[r²SCAN] tetragonal HCl in I4mm, at 1 GPa: calculated band gap = 5.59 eV
[TPSS] monoclinic AlIn2Cu3O6 in C2/m: calculated band gap = 0.55 eV
[GGA-PBE] CeNO4 in Cmcm, +3% uniaxial strain along [100]: largest spin moment on one atom = 0.566 μB, energy relative to the unstrained cell = 2.027 meV/atom, uniaxial stress, positive in tension = 1.425 GPa
[PET-OMat-S (machine-learned potential)] Cs2MnCuI6 in P-3m1: lowest optical phonon at the zone centre (negative if imaginary) = -35.43 cm⁻¹
[r²SCAN] Hf in Fm-3m: elastic constant C44 = 71.52 GPa, Poisson's ratio (Hill average) = 0.298, longitudinal speed of sound in a polycrystal = 3.581 km/s, transverse speed of sound in a polycrystal = 1.920 km/s, elastic Debye temperature = 225.9 K; vs experiment: Hf (P63/mmc): Poisson's ratio = 0.26 (293 K), longitudinal speed of sound = 3840 m/s, or 3.84 km/s (polycrystal); Hf (hcp, P63/mmc): transverse speed of sound = 2000 m/s; Hf (hex, P63/mmc): Debye temperature = 252 K
[GGA-PBEsol] hexagonal Zn6PrLaSi4 in P6/mmm, -1.2% biaxial strain in the (0001) plane: spin polarisation near the Fermi level = 47.56 %, largest spin moment on one atom = 2.060 μB, mean in-plane stress, positive in tension = -1.308 GPa
[GGA-PBE] BiAsSe2Te, sheet (remark: doubtful): ionization energy = 5.85 eV
[HSEsol] orthorhombic CdMgSSe in Pmm2: calculated band gap = 2.54 eV
[PBE0@PBE] alpha-GaLiO2, +1.2% uniaxial strain along [11-20]: calculated smallest direct gap = 6.521 eV; vs experiment: unstrained GaLiO2 (Pna21): band gap = 5.6 eV (powder, optical band gap)
[HSE] monoclinic ZrSSe in P2/m, on the lattice of SnSSe: calculated smallest direct gap = 1.420 eV
[GGA-PBEsol] tetragonal Zr2LaKSe6 in P4/mmm, at 1.5 GPa: lattice constant a = 5.126 Å, lattice constant c = 10.25 Å, density = 5.143 g/cm³, mean distance to the nearest neighbour = 2.760 Å, shortest distance from K to its first shell of neighbours = 3.624 Å, longest distance from K to its first shell of neighbours = 3.906 Å
[GGA-PBEsol] rhombohedral Zn5S3Se2 in R3m, +2% uniaxial strain along [1-100]: calculated band gap = 1.08 eV
[GGA-PBEsol] Nb2PdS3Se3, atomically thin sheet: density of states within about 0.2 eV of the Fermi level = 0.200 states/eV per atom
[rev-vdW-DF2] monoclinic B2NAs in C2/m, on the lattice of B2NP: density of states within about 0.2 eV of the Fermi level = 0.300 states/eV per atom
[PBE+U] cubic VRhBa2O6 in Fm-3m: volume = 12.8 Å³/atom
[EAM (force field)] L10 AuPd: volume = 15.8 Å³/atom